Calculated properties

When C1 N1 Zr2 in C2/m, No. 12 (uniaxially strained by -2.4% along [010]) is calculated with DFT-LDA, the largest C–ligand distance in the first coordination shell is 2.335 Å and the average strain perpendicular to the loading direction is 0.557 %.
When Mg1 O3 Zn2 in Imm2, No. 44 (uniaxially strained by -2.4% along [001]) is calculated with revTPSS, the theoretical min. direct gap is 1.449 eV. Measurements on Mg1 O3 Zn2 (alloy, P63mc) find a band gap of 3.99 eV (film, optical transmission).
When hcp Pt is calculated with GFN1-xTB (tight binding) (remark: doubtful: it relaxed to a cell whose proportions differ from the given one's by over 8%; without LO-TO splitting), the maximum zone-center phonon frequency (no LO-TO splitting) is 111 cm⁻¹.
We ran DFT (PBE) on Pb3Zr2O7 in I4/mmm and found that its average volume per atom is 15 Å^3/atom.
When GeScSbSe2Te2 in I-4m2 (+1.2% uniaxial strain along [001]) is calculated with DFT (PBE) (remark: doubtful), the density of states N(E) averaged over approximately EF ± 0.2 eV is 0.170 states/eV per atom.
When Bi1 K1 O3 in R-3c, No. 167 is calculated with DFT (PBE), the average volume per atom is 15 Å^3/atom.
We ran PBE+D3(BJ) on In2 S6 Zn3 in P3m1, No. 156 (+3.6% (0001) biaxial strain) and found that its unit-cell edge length a is 4.003 Å, its unit-cell parameter c is 17.54 Å, its mass density is 4.217 g/cc, its mean nearest-neighbor separation is 2.406 Å, its shortest bond length from In to its first coordination sphere is 2.456 Å and its largest In–ligand distance in the first coordination shell is 2.701 Å. Measurements on unstrained In2 S6 Zn3 (P3m1) find a = 3.87, c = 18.9 Å (X-ray diffraction). Measurements on unstrained In2 S6 Zn3 (hexagonal) find a density of 4.23 g/cm³.
We ran DFT (PBEsol) on ordered Cd0.25Zn0.75O in P1, No. 1 (ordered P1 structure with 42% unlike-atom pairs) and found that its E_f is -1.3 eV per atom.
We ran DFT (PBE) on Fe2 Mn2 Ni3 Pd1 in Pmmm, No. 47 (ε = +1.5% along [010], all other strain components zero) and found that its net spin moment is 1.9 Bohr magnetons per atom.
When Al1 As3 Ga6 Sb4 in R3m, No. 160 is calculated with PET-OMat-S (machine-learned potential), the average volume per atom is 27 Å^3/atom.
We ran MACE-MPA-0 (machine-learned potential) on SrZrRu6Si4 in P6/mmm (at 2 GPa) and found that its average volume per atom is 16 Å^3/atom.
We ran PET-MAD-S 1.6 (machine-learned potential) on Ta2O5 in Cmmm (at 7.5 GPa) (remark: without LO-TO splitting) and found that its maximum zone-center phonon frequency (no LO-TO splitting) is 878 cm⁻¹.
We ran DFT (PBEsol) on theta-Al2O3 (+0.8% (001) biaxial strain) and found that its largest O–ligand distance in the first coordination shell is 2.015 Å and its strain perpendicular to the (001) plane is -0.421 %.
We ran r2SCAN meta-GGA on tetragonal InTe (sheared by +4.5% between the [001] and [100] axes) and found that its strain energy per atom is 2.837 meV per atom and its τ_shear is 0.607 GPa.
We ran DFT-LDA on FeCoPd2B4 in Pm and found that its average volume per atom is 9 Å^3/atom.
We ran DFT (PBE) on Cd1 Mg2 O6 Zn3 in P3m1, No. 156 (+2% (11-20) biaxial strain) and found that its theoretical bandgap energy is 1.0 eV.
When ZrTaW2Si8 in C222 is calculated with PET-OMat-S (machine-learned potential), the average volume per atom is 15 Å^3/atom.
We ran TPSS on Mo2BC in I-4m2 and found that its theoretical bandgap energy is 0.0 eV. Measurements on Mo2BC (Cmcm) find a band gap of 0 eV (a metal, no gap).
We ran DFT (PBEsol) on CoFeC4 in R-3m and found that its mass density is 5.866 g/cc, its mean nearest-neighbor separation is 1.956 Å, its unit-cell edge length a is 3.301 Å, its unit-cell parameter c is 14.65 Å and its average distance from the Fe site to its 8 nearest neighbors is 1.963 Å.
When RhCu3Al8 in C2 (+2.4% biaxial strain in the (001) plane, other dimensions held) is calculated with MACE-MPA-0 (machine-learned potential), the strain energy per atom is 13.57 meV per atom and the average in-plane stress (σxx + σyy)/2 (tensile > 0) is 5.604 GPa.
When Mo2Fe in Fmmm is calculated with DFT (PBE), the largest Fe–ligand distance in the first coordination shell is 3.147 Å.
When Br3 Rb1 Zr1 in P6_3/mmc, No. 194 (sheared by +1.5% between the [1-100] and [11-20] axes) is calculated with DFT (PBEsol), the density of states N(E) averaged over approximately EF ± 0.2 eV is 0.474 states/eV per atom, the strain energy per atom is 0.100 meV per atom and the τ_shear is 0.078 GPa.
We ran DFT-LDA on an atomically thin sheet of Mg1 O3 Pb2 and found that its electron affinity is 2.2 eV.
We ran DFT (PBE) on O6 Pb1 Sn1 Ti2 in P4/mmm, No. 123 (under 12 GPa) and found that its lowest optical phonon frequency at Γ (imaginary shown as negative) is -150.2 cm⁻¹.
We ran PET-OMAD-S (machine-learned potential) on As1 C1 Mg2 Y1 in P4mm, No. 99 and found that its E_f is -0.5 eV per atom.
When SnHf3C2Ge2 in Pmm2 is calculated with DFT (PBE), the theoretical bandgap energy is 0.0 eV.
We ran DFT-LDA on Ba2TiMoS6 in P-3m1 (remark: doubtful: it includes the strain energy of another functional's geometry) and found that its E_f is -1.6 eV per atom.
When Ca2 O6 Ti1 Zr1 in Amm2, No. 38 is calculated with HSE06 hybrid DFT, the theoretical min. direct gap is 4.465 eV.
We ran MACE-MPA-0 (machine-learned potential) on C4 Mo1 Si3 in Cm, No. 8 and found that its average volume per atom is 11 Å^3/atom.
We ran DFT (PBEsol) on Al2AsSb in P-4m2 (remark: doubtful) and found that its average electronic part of the relative permittivity is 11.30.
We ran DFT (PBE) on CoMnAs2 in Pmn21 (at 4 GPa) and found that its unit-cell edge length a is 3.401 Å, its cell parameter along the b axis is 5.347 Å, its unit-cell parameter c is 5.916 Å, its mass density is 8.141 g/cc, its mean nearest-neighbor separation is 2.326 Å and its shortest bond length from Co to its first coordination sphere is 2.333 Å.
When N2 Si1 Zn1 in R3m, No. 160 is calculated with PBE+D3(BJ), the average volume per atom is 11 Å^3/atom.